Calculated properties

| crystal | space group | functional | computed band gap [eV] | lab value |
|---|---|---|---|---|
| Y₃Lu₅O₁₂ | I2₁2₁2₁, #24 | hybrid DFT (HSE06) | 5.54 | - |
| rock-salt YBi | Fm-3m | hybrid DFT (HSE06) | 0.00 | band gap = 0 eV (metallic, no gap) |